First-principles data

| Formula | Space group | Theory | Computed Eg [eV] | experimental value |
|---|---|---|---|---|
| GaO4Ta | No. 4 | DD-r2SCANH with spin-orbit coupling | 5.33 | GaO4Ta (P2/c): band gap 4.61 eV (powder, diffuse reflectance) |
| Cr2O6Th | No. 12 | r²SCAN | 0.51 | - |